Formula & Symmetry & Case & Method & Remark & Result & experiment \\
\hline
Li$_{2}$Sn$_{5}$ & P4/mbm & compare: mixture & LDA & - & volume in LDA 22.23 Å³ per atom; formation energy in LDA -0.239 eV per atom & volume = 23.56 Å³/atom (diffraction) \\
TaNb$_{2}$O$_{3}$ & P4/mmm & compare: mixture & LDA & - & volume in LDA 12.02 Å³ per atom; formation energy in LDA -2.350 eV per atom & - \\
LiBePdBr5 & Pm & compare: mixture & LDA & - & volume in LDA 23.41 Å³ per atom; formation energy in LDA -0.852 eV per atom & - \\
NiCu$_{5}$Al$_{6}$ & P$\bar{3}$m1 & compare: mixture & LDA & - & volume in LDA 12.25 Å³ per atom; formation energy in LDA -0.277 eV per atom & - \\
TaVH$_{3}$ & Cmme & compare: mixture & LDA & - & volume in LDA 7.66 Å³ per atom; formation energy in LDA -0.296 eV per atom; largest moment on an atom in LDA 0.00 μB & - \\
Fe$_{2}$B$_{3}$ & P6$_{3}$/mmc & compare: mixture & LDA & - & volume in LDA 7.48 Å³ per atom; formation energy in LDA -0.314 eV per atom & - \\
SrBi & P6$_{3}$/mmc & compare: mixture & LDA & - & volume in LDA 36.95 Å³ per atom; formation energy in LDA -0.902 eV per atom & - \\
AlAsO$_{4}$ & Cmmm & compare: structure & LDA & - & volume in LDA 8.78 Å³ per atom; formation energy in LDA -2.353 eV per atom & AlAsO4 (P3121): volume = 13.63 Å³/atom (293 K, diffraction), formation enthalpy = -1431.1 kJ/mol, or -2.4721 eV/atom (298.15 K) \\
BaAl2Si2 & I4/mmm & compare: structure & LDA & - & volume in LDA 20.78 Å³ per atom; formation energy in LDA -0.355 eV per atom & BaAl2Si2 (Pnma): volume = 23.12 Å³/atom (10 K, diffraction) \\
CrB-type CaSi & Cmcm & compare: elements & LDA & - & volume in LDA 22.25 Å³ per atom; formation energy in LDA -0.630 eV per atom & volume = 24.22 Å³/atom (diffraction), formation enthalpy = -99.21 kJ/mol (powder, 298 K, Knudsen effusion mass spectrometry and microbalance) \\
PbBiTe & P3m1 & compare: mixture & LDA & - & volume in LDA 31.66 Å³ per atom; formation energy in LDA 0.006 eV per atom & - \\
BaGe$_{3}$ & P6$_{3}$/mmc & compare: mixture & LDA & - & volume in LDA 23.84 Å³ per atom; formation energy in LDA -0.442 eV per atom & - \\
DyPd2Bi & Fm-3m & compare: mixture & LDA & 4f levels left out & volume in LDA 19.22 Å³ per atom; formation energy in LDA -0.767 eV per atom & - \\
PtZnSi & F$\bar{4}$3m & compare: structure & LDA & - & volume in LDA 15.77 Å³ per atom; formation energy in LDA -0.457 eV per atom & - \\
ZrRuSb & F$\bar{4}$3m & compare: mixture & LDA & - & volume in LDA 20.11 Å³ per atom; formation energy in LDA -0.575 eV per atom & - \\
SrB$_{2}$O$_{4}$ & Pbcn & compare: structure & LDA & - & volume in LDA 11.63 Å³ per atom; formation energy in LDA -3.006 eV per atom & volume = 12.26 Å³/atom (293 K, diffraction) \\
Na$_{2}$CaSiO$_{4}$ & P2$_{1}$3 & compare: mixture & LDA & - & volume in LDA 12.18 Å³ per atom; formation energy in LDA -2.744 eV per atom & volume = 13.08 Å³/atom (diffraction) \\
NaZnP & P4/nmm & compare: structure & LDA & - & volume in LDA 17.55 Å³ per atom; formation energy in LDA -0.428 eV per atom & - \\
ScCrC2 & P63/mmc & compare: elements & LDA & - & volume in LDA 9.79 Å³ per atom; formation energy in LDA -0.475 eV per atom; largest moment on an atom in LDA 0.00 μB & - \\
rock-salt ThC & Fm$\bar{3}$m & compare: elements & LDA & - & volume in LDA 18.24 Å³ per atom; formation energy in LDA -0.237 eV per atom & formation enthalpy = -29.6 kcal/mol (single crystal, 298 K) \\
BiSbTe & P3m1 & compare: elements & LDA & - & volume in LDA 31.53 Å³ per atom; formation energy in LDA -0.117 eV per atom & - \\
LuMg2Ga2 & I4/mmm & compare: mixture & LDA & - & volume in LDA 19.42 Å³ per atom; formation energy in LDA -0.323 eV per atom & - \\
WCoB & Pnma & compare: mixture & LDA & - & volume in LDA 9.81 Å³ per atom; formation energy in LDA -0.527 eV per atom & volume = 10.20 Å³/atom (diffraction) \\
CsCl-type AgBr & Pm$\bar{3}$m & compare: structure & LDA & - & volume in LDA 20.31 Å³ per atom; formation energy in LDA -0.043 eV per atom & AgBr (Fm-3m): volume = 24.07 Å³/atom (diffraction), formation enthalpy = -100.37 kJ/mol (298 K) \\
BaAgH & Cmcm & compare: mixture & LDA & - & volume in LDA 21.84 Å³ per atom; formation energy in LDA -0.364 eV per atom & - \\
Li$_{4}$MoO$_{5}$ & P$\bar{1}$ & compare: structure & LDA & - & volume in LDA 8.30 Å³ per atom; formation energy in LDA -2.415 eV per atom & volume = 8.91 Å³/atom (diffraction) \\
AcNiSb & P6$_{3}$/mmc & compare: mixture & LDA & - & volume in LDA 24.17 Å³ per atom; formation energy in LDA -0.827 eV per atom & - \\
NbNi$_{5}$Ga$_{4}$ & P6$_{3}$/mmc & compare: mixture & LDA & - & volume in LDA 12.04 Å³ per atom; formation energy in LDA -0.426 eV per atom & - \\
Li6Ba2Au & P4mm & compare: mixture & LDA & - & volume in LDA 25.70 Å³ per atom; formation energy in LDA -0.140 eV per atom & - \\
CoP2 & Pnnm & compare: structure & LDA & - & volume in LDA 12.42 Å³ per atom; formation energy in LDA -0.686 eV per atom & - \\
SrAg$_{4}$As$_{2}$ & R$\bar{3}$m & compare: mixture & LDA & - & volume in LDA 19.33 Å³ per atom; formation energy in LDA -0.333 eV per atom & - \\
CuZr3Te6 & P31m & compare: mixture & LDA & - & volume in LDA 25.80 Å³ per atom; formation energy in LDA -0.781 eV per atom & - \\